tetragonal Cs₃BrI₂ in P4/mmm (+1.5% (001) biaxial strain) was studied in GW (G0W0 from PBE), where its calculated Eg^dir equals 6.038 eV.
Within DFT-LDA, InAlN2 in P-6m2 is found to have a calculated Eg^dir of 1.356 eV. As measured, Al0.5In0.5N (alloy, wurtzite, P63mc) has an optical gap of 2.56 eV (film, sputtered on sapphire, degenerate n-type 10^20-10^21 cm-3, Burstein-Moss shifted).
Within revTPSS, tetragonal HfO₂ (hafnium oxide) in I4₁/amd (keeping the TiO₂ lattice) is found to have a calculated Eg^dir of 4.698 eV. In experiments on unstrained HfO2 (monoclinic, P21/c), the smallest direct gap is 5.61 eV (powder, 300 K, diffuse reflectance).
rorisite (CaFCl) in P4/nmm (at 5 GPa) was studied in GW (G0W0 from PBE), where its calculated Eg^dir equals 8.798 eV.
Within mBJ, hexagonal ordered Ca₀.₅Sr₀.₅PtO₃ in P-6m2 is found to have a calculated Eg^dir of 3.111 eV.
Within GW (G0W0 from PBE), hexagonal MoSSe in P6₃mc is found to have a calculated Eg^dir of 2.052 eV.
Within DFT (PBE), tetragonal ordered Ga₀.₅Al₀.₅Sb in P-4m2 (-1% (001) biaxial strain) is found to have a calculated Eg^dir of 0.387 eV.
A sheet of Pt3TeSSe4 (+1.6% uniaxial strain along a shortest lattice vector) was studied in HSE06@PBE, where its calculated Eg^dir equals 1.744 eV.